Within HISS, Zn3MnO4 (space group Pmmm) is found to have a volume of 9.9 Å³ per atom.
HfZr5Se6 (space group P-62m) was studied in DFT-PBEsol (remark: without LO-TO splitting), where its highest phonon wavenumber at q = 0 (without LO–TO splitting) equals 277 cm-1.
ZrTaNb (space group P3m1) (-3.6% biaxial strain in the (0001) plane) was studied in DFT-r2SCAN, where its optical reflectivity at a wavelength of 589 nm equals 59.47 %, its extinction coefficient at 589 nm equals 3.423, its optical constant n at 193 nm equals 1.125 and its extinction coefficient at 193 nm equals 2.951.
Within DFT-r2SCAN, Y4CuSeS2 (space group P2/m) is found to have a volume of 22.4 Å³ per atom.
Fe6CoSi (space group P4/mmm) (+1.5% biaxial strain in the (110) plane) was studied in DFT-PBEsol, where its volume equals 10.9 Å³ per atom.
β-diniobium carbide (+2.25% shear strain between [11-20] and [1-100]) was studied in DFT (LDA), where its DOS near E_F (about ±0.2 eV) equals 0.455 states/eV per atom.
Within HSE06+BSE, CaHF (calcium hydride fluoride) (space group F-43m) is found to have a median photon energy hν for optical transitions of 7.459 eV.
Within DFT-PBEsol, zinc blende aluminum arsenide (space group F-43m) (-2% biaxial strain in the (001) plane) is found to have a static relative permittivity of 11.4. When unstrained AlAs (zincblende, F-43m) is measured, the static permittivity is 10.1 (300 K).
Within SevenNet-0 (machine-learned potential), CeLi2In (space group Fm-3m) is found to have a volume of 21.4 Å³ per atom.
La2Zr2O7 (space group Fd-3m) (+1.2% biaxial strain in the (111) plane) was studied in DFT-PBEsol (remark: doubtful), where its harmonic mean of the directional hole effective masses equals 0.802 m0.
Within DFT-r2SCAN, TaV2Si6 (space group C222) (+3% biaxial strain in the (001) plane) is found to have a DOS near E_F (about ±0.2 eV) of 0.414 states/eV per atom, an elastic strain energy of 28.77 meV atom⁻¹ and an average in-plane stress (tensile positive) of 10.91 GPa.
Within r2SCAN+D3(BJ), C3H5As3O8 (space group Cmc21) is found to have a ΔE_f of -0.62 eV per atom.
B2Al2P3Sb (space group Cm) was studied in DFT-PBEsol, where its ΔE_f equals -0.16 eV per atom.
LiCa2RuO6 (space group I4/m) (-0.8% uniaxial strain along [110]) was studied in r2SCAN+D3(BJ)-ATM, where its DOS near E_F (about ±0.2 eV) equals 0.314 states/eV per atom, its spin polarization around the Fermi energy equals 98.56 % and its largest atomic spin magnetic moment equals 0.624 μ_B.
MoFeIr2 (space group P4/mmm) was studied in DFT-PBEsol, where its Debye characteristic temperature from elastic data equals 497.1 K.
Within MACE-MPA-0 (machine-learned potential), Ag7Cu (space group Fm-3m) is found to have a v_L (polycrystal) of 3.557 km s⁻¹, a polycrystalline transverse sound velocity of 1.688 km s⁻¹ and a Debye characteristic temperature from elastic data of 218.3 K.
MgCo2Ge (space group P4/mmm) was studied in RPA@r2SCAN (remark: doubtful: it includes the strain energy of another functional's geometry), where its ΔE_f equals -0.04 eV per atom.
Within DFT-r2SCAN, ordered SrZn2Sn0.25Ge0.25Si1.5 (space group I-42m) is found to have a calculated E_gap of 0.00 eV.
CCl3F3Sn (space group C2/m) was studied in r2SCAN+rVV10+SOC, where its volume equals 22.7 Å³ per atom.
Within DFT-r2SCAN, Ta8N (space group P4_2/mnm) is found to have a lowest zone-centre optic mode frequency (negative when imaginary) of 61.53 cm-1.
TiNi6Bi (space group P4/mmm) was studied in DFT-PBEsol, where its ΔE_f equals -0.19 eV per atom.
Within WC, a two-dimensional (2D) nanosheet of SnSe (tin selenide) is found to have an IP of 4.18 eV.
La2Co2PbGe3Si2 (space group Ima2) was studied in DFT-PBEsol, where its calculated E_gap equals 0.00 eV.
Within DFT-r2SCAN, a two-dimensional (2D) nanosheet of TiTe2 (titanium ditelluride) (remark: without LO-TO splitting) is found to have a highest phonon wavenumber at q = 0 (without LO–TO splitting) of 271 cm-1.
Rb2CdPb (space group Cmcm) was studied in DFT-r2SCAN (remark: doubtful: the gap is so narrow that the bands may be inverted), where its electron effective mass m* equals 0.65 m0.
Cu3AgCd2Si2Se4Te4 (space group C2) was studied in PBEsol+D3(BJ) (remark: doubtful: the gap is so narrow that the bands may be crossed or inverted), where its calculated E_gap equals 0.12 eV.
Ca2Ni3CuSnSi (space group P3m1) (on the lattice of Ca2Ni3CuSiGe) was studied in DFT-r2SCAN, where its ⟨d_NN⟩ equals 2.488 Å and its avg. NN distance at the Sn site (6 neighbors) equals 2.386 Å.
Y4PSe2S (space group P2/m) was studied in DFT-r2SCAN, where its volume equals 23.0 Å³ per atom.
Within PET-OMAD-S (machine-learned potential), NiPdAuZn3 (space group I4/mmm) (+1.5% biaxial strain in the (110) plane) is found to have an elastic strain energy of 3.729 meV atom⁻¹ and an average in-plane stress (tensile positive) of 3.034 GPa.
Within DFT-r2SCAN, La9Co2NiBi3 (space group P-3m1) (-2.4% uniaxial strain along [1-100]) (remark: doubtful: the cells may differ in a second way, such as a distortion that only some of them made, so their differences needn't come from the stated change) is found to have a DOS near E_F (about ±0.4 eV) of 0.922 states/eV per atom.
Cu4In3Bi (space group Pmm2) was studied in DFT-r2SCAN, where its volume equals 19.2 Å³ per atom.
Na2FeC5N6H4O3 (space group Pnnm) (-2% biaxial strain in the (001) plane) was studied in DFT-PBEsol, where its calculated E_gap equals 2.36 eV. Experimentally, unstrained Na2FeC5N6H4O3 (Pnnm) has an optical gap of 2.45 eV (single crystal, along a, 100 K, polarized absorption).